Calculated properties

NiO (space group R-3m), -1.2% biaxial strain in the (11-20) plane
functional: MACE-MPA-0 (machine-learned potential)
volume: 9.4 Å³ per atom
experimental value: unstrained NiO (Fm-3m): volume 9.12 Å³/atom (diffraction)

ordered In$_{0.5}$Al$_{0.5}$P$_{0.5}$Sb$_{0.5}$ (space group R3m)
functional: revPBE+D3(BJ)
volume: 21.1 Å³ per atom

hexagonal PtSn
functional: WC
volume: 20.2 Å³ per atom
experimental value: volume 19.78 Å³/atom (diffraction)

TiSi2 (space group Immm)
functional: LDA
volume: 13.6 Å³ per atom
experimental value: TiSi2 (Fddd): volume 14.14 Å³/atom (diffraction)

BaS (space group P6$_{3}$/mmc), +2.4% uniaxial strain along [1-100]
functional: PBE
volume: 33.6 Å³ per atom
experimental value: unstrained BaS (Fm-3m): volume 32.58 Å³/atom (diffraction)

SiO2 (space group P6222), +3% biaxial strain in the (10-10) plane
functional: Vashishta (force field)
volume: 13.8 Å³ per atom
experimental value: unstrained SiO2 (P6222): volume 13.23 Å³/atom (diffraction)

SnWSe$_{4}$ (space group P2/m), at 2 GPa
functional: rev-vdW-DF2
volume: 22.9 Å³ per atom

Ti (space group P6/mmm)
functional: PBEsol
volume: 16.4 Å³ per atom
experimental value: Ti (P63/mmc): volume 17.66 Å³/atom (diffraction)

Au6GaAlH12 (space group R-3m), at 2 GPa
functional: rev-vdW-DF2
volume: 12.6 Å³ per atom

Mo$_{5}$B$_{6}$ (space group Cmmm), -1.5% biaxial strain in the (001) plane
functional: MACE-MPA-0 (machine-learned potential)
volume: 9.8 Å³ per atom

LaNdO$_{3}$ (space group P3m1)
functional: PBE
volume: 16.0 Å³ per atom

KAuS (space group Cmcm), -1.6% uniaxial strain along [001]
functional: AM05
volume: 28.5 Å³ per atom
experimental value: unstrained KAuS (Cmcm): volume 26.89 Å³/atom (diffraction)